Calculated properties

RbPbBi (No. 186) was studied in PET-OMAD-S (machine-learned potential), where its mean atomic volume equals 41.4 Å³ per atom.

Experimentally, C10H12O8 (P-1) has a volume of 9.75 Å³/atom (110 K, diffraction). Within PET-OMat-S+D3(BJ) (machine-learned potential), C10H12O8 (No. 2) is found to have a mean atomic volume of 9.8 Å³ per atom.